DFT results

Crystal  Space group  Case  Method  Remark  Result  measured
hafnium titanium oxide Hf3TiO8  P-43m  P_{O} (3-fold site), 1 of 16 replaced  WC  -  computed occupied-unoccupied gap 0.443 eV  -
Zr-Co-Au compound Zr2Co2Au  P4/mbm  (100) surface, 6.9 Å thick  DFT (r2SCAN)  -  average nearest-neighbor distance 2.537 Å; vertical distance between the film's topmost and bottommost nuclei 5.510 Å; shortest interatomic contact 2.447 Å  -
Sr-Ca-Zn compound SrCa5Zn6  Cmmm  (010) surface, 7.8 Å thick  rev-vdW-DF2  doubtful: it includes the strain energy of another functional's geometry  surface energy per unit area 0.80 J/m2  -
ruthenium boride RuB2  Pmmn  -  DFT (r2SCAN)  -  a 2.873 Å; b 4.645 Å; c lattice constant 4.038 Å  a = 2.867 Å (Quoted from Roof and Kempter, on the paper's own axes)